DFT results

1. monoclinic W₂GdKO₈: r²SCAN (on a learned potential's structures, which DFT didn't relax again where its forces were small, with any size correction from that potential's own relaxations) E_m (H_i, 3D) 0.684 eV
2. In₂GeSe [#122]: DFT (r2SCAN) highest Γ-point phonon frequency without LO–TO splitting 244 cm⁻¹
3. Fe2Ni5Ga [Fmmm], (110) surface: RPBE RPBE-calculated hydrogen adsorption energy ΔE_H* -0.49 eV, RPBE adsorption energy of OH -0.21 eV, ΔE_H* − ΔE_OH* from RPBE -0.29 eV
4. Cr₈ScY₇Te₈O₄₈ [#2], (0001) facet: r²SCAN+U E_surf 1.50 J m-2
5. VTaO₅ [#62]: DFT (r2SCAN) mass density 4.50 g cm⁻³, energy above the convex hull of competing phases -37 meV/atom, cohesive energy 6.67 eV/atom
6. GaAgTe₂ [#122]: a search for surface states (r²SCAN+rVV10) (remark: may differ on a face or cut of like energy) calculated extent of unoccupied surface states into the band gap 0.00 eV, calculated intrusion of filled surface bands into the bulk gap 0.00 eV, calculated part of the energy gap E_g taken up by surface states 0.00 eV
7. Ta₃ZrN₆ [#11], (201̄) facet: DFT (r2SCAN) WF 3.99 eV
8. sulvanite-type NbCu₃Se₄: r²SCANh calculated E_gap 2.16 eV; vs experimental value: band gap = 2.14 eV (powder, optical absorption)